- In3GaSe2S2 (P3m1): LDA conduction-band effective mass 0.09 m0
- Ge7Si9 (P3m1), Al substituting for Si (site 4 of 9), 1 in 27: GGA-PBEsol (remark: doubtful: it includes the strain energy of another functional's geometry) substitution energy 0.39 eV
- ZnZr2 (I4/mmm), (101) surface, 6.3 Å film: PET-OMat-S (machine-learned potential) surface energy γ 1.61 J m-2
- SnCu₃ (0001) (P6₃/mmc, #194), 8.6 Å thick: WC density of electronic states g(E) within roughly 0.2 eV on either side of the Fermi level 0.273 states/eV per atom
- Mg₃Se₂S (Cmc2₁, #36): GLLB-SC conduction-band effective mass 0.26 m0
- ZnBa₃P₂S (110) (P4/mmm, #123), 6.6 Å thick: GGA-PBE VBM depth below vacuum 3.33 eV
- NbHf₃TiC₅ (Cm, #8), neutral V_C (site 4 of 5), 30-atom cell, μi = μi(pure element): PET-OMat-S (machine-learned potential) defect formation energy 1.03 eV
- Mg₃As₂ (Pn3̄m, #224): SevenNet-0 (machine-learned potential) average volume per atom 24.1 A^3/atom [measured: volume 22.70 Å³/atom (diffraction)]
- Ta2SSe3 (R3m), sheet, 1 layer: PBE+D3(BJ) mean NN distance 2.539 Å, vertical height h between the lowest and highest atoms 3.363 Å, lattice parameter along the a axis 6.812 Å
- AsSbCl₃I₃, sheet: revPBE (remark: doubtful) electron affinity (EA) 3.84 eV
- Al, (0001) film, approx. thickness 12 Å, Ni instead of the outermost Al: GGA-PBEsol E_vac − EF 4.69 eV
- TiSiC₂ (R3m, #160): GGA-PBEsol lattice parameter along the a axis 3.169 Å, c lattice constant 15.99 Å